Calculations on RbLiNb2O6 [R3] with r²SCAN (remark: doubtful) yield a CBM effective mass of 2.22 m₀. With r²SCAN, we obtain for Ba₃HfTi₂O₉ [Amm2] (uniaxial strain ∥ [001]: +1.2%) an average volume per atom of 14 Å^3/atom. Calculations on MgAl₂O₄ [Imma] with vdW-DF yield an average volume per atom of 10 Å^3/atom. Experimentally, MgAl2O4 (Fd-3m) has a volume of 9.42 Å³/atom (diffraction). With SCAN, we obtain for Sn₄C₃Ge [P3m1] (pressurized to 2 GPa) a density of electronic states g(E) within roughly 0.2 eV on either side of the Fermi level of 0.229 states/eV per atom. With PET-OMat-S (machine-learned potential), we obtain for Ti [Fm-3m] a longitudinal sound speed in the polycrystalline material of 5.343 km/s, a transverse sound velocity vt of the polycrystalline aggregate of 2.729 km/s and an elastic Debye temperature θD of 352.5 K. Measurements on Ti (P63/mmc) find a longitudinal speed of sound of 6.3 km/s, a transverse speed of sound of 3182 m/s (293 K) and a Debye temperature of 425 K (calorimetric, low-temperature specific heat). With optB88-vdW, we obtain for TaW₃S₇Se [P3m1] a density of electronic states g(E) within roughly 0.4 eV on either side of the Fermi level of 0.177 states/eV per atom. With LDA, we obtain for wurtzite CdO a B0 of 110 GPa. Measurements on CdO (Fm-3m) find a bulk modulus of 140 GPa. With GFN1-xTB (tight binding), we obtain for SnSiGe₂ [P3m1] (P3m1 configuration, 17% heteroatomic pairs) an energy difference ΔE with respect to the P3m1 arrangement having 33% dissimilar-atom pairs of 12.20 meV per atom. With GGA-PBEsol, we obtain for Cs₂Pt₃S₂Se₂ [Fmm2] (uniaxial strain ∥ [100]: -1.5%) a longest center-to-vertex distance in the Pt coordination polyhedron of 2.466 Å and an average transverse strain of 0.553 %. Calculations on Mn3Ni [Pm-3m] with PW91 (remark: doubtful) yield a calculated band gap Eg of 0.0 eV. Calculations on CuSbTe₂ [P-4m2] with r²SCAN+D3(BJ) (remark: doubtful) yield a mean Fermi speed of 6.572 10⁵ m/s. Calculations on VSnSe4 [P-3m1] (-0.75% uniaxial strain along [11-20]) with PBE+D3(BJ) yield an average volume per atom of 22 Å^3/atom. Calculations on Be2C [Fm-3m] (-1.5% uniaxial strain along [110]) with GGA-PBEsol (remark: without LO-TO splitting) yield a highest optical phonon frequency at Γ of 731 cm-1. Calculations on Pd₄GeSi₃ [Pm] with RPBE yield an average volume per atom of 16 Å^3/atom. Calculations on InGa3Al2N6 [P3m1] (+1.2% biaxial strain in the (0001) plane) with GGA-PBE yield an average volume per atom of 12 Å^3/atom. With GGA-PBE, we obtain for chalcopyrite CuTlSe₂ a ρ_calc of 6.615 g/cm^3, a mean nearest-neighbour (NN) spacing of 2.518 Å, an a of 5.963 Å, a lattice constant c of 12.03 Å and an average Tl-site bond length (4 nearest neighbors) of 2.764 Å. Measurements on it find a density of 7.11 g/cm³ (chalcopyrite, low-temperature form) and a = 5.844, c = 11.65 Å (chalcopyrite, L.T., 298 K). Calculations on VTiSi2 [Pmmm] with revPBE yield a density of electronic states g(E) within roughly 0.2 eV on either side of the Fermi level of 0.695 states/eV per atom and a mean Fermi speed of 3.643 10⁵ m/s. With GGA-PBE, we obtain for IrIn [Pm-3m] an average volume per atom of 17 Å^3/atom. Calculations on BaInO2I [Cmcm] with SevenNet-0 (machine-learned potential) yield a lowest zone-center optical phonon frequency (negative if imaginary) of 48.40 cm-1. With SevenNet-l3i5 (machine-learned potential), we obtain for Y₂GaN₃ [P3m1] an elastic stiffness c44 of 39.07 GPa, a VRH Poisson's ratio of 0.420, a longitudinal sound speed in the polycrystalline material of 5.303 km/s, a transverse sound velocity vt of the polycrystalline aggregate of 1.966 km/s and an elastic Debye temperature θD of 262.3 K. Calculations on YBa2Cu3O7 [Pmmm] (+3% uniaxial strain along [100]) with GGA-PBEsol (remark: doubtful) yield a strain energy per atom of 4.532 meV per atom. Calculations on Ru3IrO8 [C2/m] (+1.5% biaxial strain in the (001) plane) with MACE-MPA-0 (machine-learned potential) yield an average volume per atom of 11 Å^3/atom. With GGA-PBEsol, we obtain for a two-dimensional structure of FeAlO₂Cl₂ (remark: not the ground state) a spin polarisation in the vicinity of the Fermi level of -28.19 % and a largest single-site spin moment (m_max) of 3.618 μB. With PET-MAD-S 1.6 (machine-learned potential), we obtain for Sc4InN5 [R-3m] (+1.5% uniaxial strain along [11-20]) an average volume per atom of 12 Å^3/atom. Calculations on Li₃AuO [Pm-3m] with SevenNet-0 (machine-learned potential) yield a ΔHf of -1.1 eV atom⁻¹. Calculations on Pt₃Ni₅Si₈ [Cm] with GGA-PBE yield a ΔHf of -0.6 eV atom⁻¹. Calculations on FePd [Pm-3m] with MACE-MPA-0 (machine-learned potential) (remark: not the ground state) yield an elastic stiffness c11 of 97.25 GPa, an elastic stiffness c12 of 172.5 GPa and an elastic stiffness c44 of 92.27 GPa. With GGA-PBE, we obtain for MnFePd3Ni3 [Amm2] (+1.5% uniaxial strain along [010], other dimensions held) a density of electronic states g(E) within roughly 0.2 eV on either side of the Fermi level of 0.712 states/eV per atom, a spin polarisation in the vicinity of the Fermi level of -50.67 %, a largest single-site spin moment (m_max) of 3.707 μB, a strain energy per atom of 2.137 meV per atom and an applied uniaxial stress (σ > 0 for tension) of 3.395 GPa. With r²SCAN, we obtain for MnCrP₂ [P-3m1] (remark: doubtful) a net spin moment of 0.2 μB per atom. With rev-vdW-DF2, we obtain for GeBi₃SbS₇ [P3m1] (biaxially strained by -3% in the (0001) plane) a hole effective mass mh* harmonically averaged over directions of 0.440 m₀, a strain energy per atom of 15.22 meV per atom and an avg. in-plane stress (+ = tension) of -3.315 GPa. With GGA-PBEsol, we obtain for BaPbZr₂O₆ [I4mm] (biaxially strained by -0.8% in the (001) plane) an a of 5.835 Å, a lattice constant c of 8.477 Å, a ρ_calc of 7.168 g/cm^3, a mean nearest-neighbour (NN) spacing of 2.170 Å, a minimum distance from O to its nearest neighbors of 2.009 Å and a longest center-to-vertex distance in the O coordination polyhedron of 2.230 Å. With GGA-PBEsol, we obtain for W₃CP₂ [R32] a density of electronic states g(E) within roughly 0.2 eV on either side of the Fermi level of 0.400 states/eV per atom, a Voigt–Reuss–Hill shear modulus of 152.4 GPa, a Hill-averaged Young's modulus of 389.6 GPa, an elastic stiffness c11 of 432.7 GPa, an elastic stiffness c12 of 188.5 GPa and an elastic stiffness c13 of 216.0 GPa.